{"formula": "Pt₃In₂", "sg": "P6₃/mmc", "xc": "r2SCAN", "lattice constant a [Å]": 5.611, "lattice constant c [Å]": 13.83, "experiment": "a = 5.576, c = 13.692 Å (hexagonal Pt3Tl2 type, 300 K, x-ray powder diffraction)"}
{"formula": "MgPtAgGa", "sg": "F-43m", "case": "In dopant on a Mg site, 1-in-8 replacement", "xc": "r2SCAN", "lattice constant a [Å]": 6.350, "mean distance from the doped site to its 8 nearest neighbours [Å]": 2.779, "change in volume per atom [%]": 1.151}
{"formula": "Hf₃Si₂", "sg": "P4/mbm", "case": "Co dopant on a Si site, 1-in-12 replacement", "xc": "r2SCAN", "lattice constant a [Å]": 6.993, "lattice constant c [Å]": 3.660, "mean distance from the doped site to its 9 nearest neighbours [Å]": 2.695, "change in volume per atom [%]": -0.227}
{"formula": "Ag₂Ga₂S₃Te", "sg": "C2", "case": "Sn dopant on a Ga site, 1-in-8 replacement", "xc": "r2SCAN", "lattice constant a [Å]": 12.38, "lattice constant b [Å]": 5.839, "lattice constant c [Å]": 6.021, "mean distance from the doped site to its 4 nearest neighbours [Å]": 2.653, "change in volume per atom [%]": 2.384}
{"formula": "β-moly disilicide", "case": "Ir dopant on a Si site, 1-in-18 replacement", "xc": "r2SCAN", "lattice constant a [Å]": 4.650, "lattice constant c [Å]": 6.501, "mean distance from the doped site to its 10 nearest neighbours [Å]": 2.620, "change in volume per atom [%]": 1.653}
{"formula": "ICl (iodine chloride)", "sg": "Cm", "xc": "HSE06+D3", "lattice constant a [Å]": 8.974, "lattice constant b [Å]": 7.557, "lattice constant c [Å]": 6.135}
{"formula": "Bi3SbSe3", "sg": "P21/m", "xc": "r2SCAN", "lattice constant a [Å]": 8.921, "lattice constant b [Å]": 4.267, "lattice constant c [Å]": 12.15}
{"formula": "In₃AlAs₄", "sg": "Pm", "xc": "PBEsol", "lattice constant a [Å]": 8.465, "lattice constant b [Å]": 4.232, "lattice constant c [Å]": 11.94}